Calculated properties

Crystal; Space group; System; Functional; Remark; Result; experiment
zircon-type ScVO4; I41/amd, no. 141; Au substitutional on Sc, substitution level 1/6; HSE06; -; "a 6.710 Å; c 6.241 Å; ⟨d_NN⟩ (dopant site, 8-fold coordination) 2.366 Å; volumetric strain based on volume per atom 0.403 %"; -
Nb4Ru; C2/m; -; WC; -; DOS near E_F (about ±0.2 eV) 0.769 states/eV per atom; -
Ra2TeH2 (1 0 1); I4/mmm, no. 139; 12.7-Å-thick slab; HSE06; -; "film thickness t from the outermost nuclear positions 11.21 Å; separation of the closest pair of atoms 2.578 Å"; -
NbNi6In; P4/mmm, no. 123; -; PBEsol; -; DOS near E_F (about ±0.4 eV) 0.436 states/eV per atom; -
CuZn2AlS4; I-42m, no. 121; Ge substitutional on Al, substitution level 1/5; r2SCAN; -; "theoretical largest energy gap near the Fermi level 0.843 eV; theoretical energy separation between the highest filled and lowest empty states 0.177 eV"; -
Au5Ag2In6Sb2; P1, no. 1; Sn substitutional on In (site 4 of 6), substitution level 1/12; r2SCAN+SOC; -; DOS near E_F (about ±0.4 eV) 0.311 states/eV per atom; -
Hf5MoRu4; P4/mmm; (110) surface, 6.8 Å film; r2SCAN; -; surface energy 2.58 J m-2; -
Ca2Pd6Ga (0 0 1); C2/m, no. 12; 5.9-Å-thick slab; HSE06; doubtful: it includes the strain energy of another functional's geometry; surface energy 0.83 J m-2; -
Pd3Au12In; P4/mmm, no. 123; Zn substitutional on Pd (site 1 of 2), substitution level 1/6; r2SCAN; -; energy of substitution -0.12 eV; -
YCd7Se8; P4/mmm, no. 123; far configuration; TM; -; DOS near E_F (about ±0.4 eV) 0.135 states/eV per atom; -
TlHgCl3 (0 1 0); Pnma, no. 62; 8.6-Å-thick slab; HISS; -; theoretical bandgap energy 4.40 eV; bulk TlHgCl3 (Pnma): band gap = 2.74 eV (single crystal, 292 K, optical absorption edge)
LaTa2N4; Cmcm, no. 63; Y substitutional on La, substitution level 1/6; HISS; -; DOS near E_F (about ±0.4 eV) 0.121 states/eV per atom; -
MgYCu2; Fm-3m, no. 225; -; SevenNet-l3i5 (machine-learned potential); -; "modulus of rigidity (Hill average) 23.79 GPa; VRH Young's modulus 64.29 GPa; elastic modulus C11 102.6 GPa; elastic modulus C12 56.80 GPa; elastic modulus C44 24.39 GPa; ν_H 0.351"; -
MgCd2Hg2Te5 (0 1 0); Imm2, no. 44; 6.9-Å-thick slab; HSE06; -; theoretical bandgap energy 1.81 eV; -
In3Al3P5As; P1, no. 1; neutral As antisite on the In site (site 1 of 3), 24-atom host supercell, chemical potentials taken from the elemental phases; MS-B86bl; doubtful: it includes the strain energy of another functional's geometry; defect formation enthalpy ΔH_f 1.93 eV; -
MgTiCuIn; P4mm; -; PET-OMat-S (machine-learned potential); without LO-TO splitting; maximum zone-center phonon frequency (no LO-TO splitting) 237 1/cm; -
RbKSb2S4 (1 0 0); C2, no. 5; 15.2-Å-thick slab; HISS; -; electron affinity 2.51 eV; -
BaYIn2; P4/mmm, no. 123; neutral Y antisite on the In site, 32-atom simulation cell; HISS; -; DOS near E_F (about ±0.4 eV) 0.573 states/eV per atom; -
Rb2NiCl5; I4mm, no. 107; S substitutional on Cl (site 2 of 2), substitution level 1/20; PBEsol+DMFT; -; "largest local d moment surviving at long times in the paramagnet 1.183 μ_B; maximum instantaneous local moment of a d shell 1.466 μ_B"; -
Ru5Ir4 (1 0 0); I4/mmm, no. 139; 12.1-Å-thick slab; r2SCAN; -; surface energy 3.20 J m-2; -
FeRh4; I4/mmm, no. 139; Co substitutional on Fe, substitution level 1/5; PBEsol+DMFT; not the ground state; "largest local d moment surviving at long times in the paramagnet 2.408 μ_B; maximum instantaneous local moment of a d shell 2.736 μ_B"; -
ordered W2.5Mo0.5Al; P-4m2, no. 115; Sn substitutional on Al, substitution level 1/8; LDA; -; DOS near E_F (about ±0.4 eV) 0.426 states/eV per atom; -
La2CuGa4Al3; C222, no. 21; -; r2SCAN+SOC; -; DOS near E_F (about ±0.4 eV) 0.277 states/eV per atom; -
InBiO4; Cmmm, no. 65; S substitutional on O (next to 2 Bi and 1 In), substitution level 1/16; LDA; doubtful: it includes the strain energy of another functional's geometry; energy of substitution 2.72 eV; -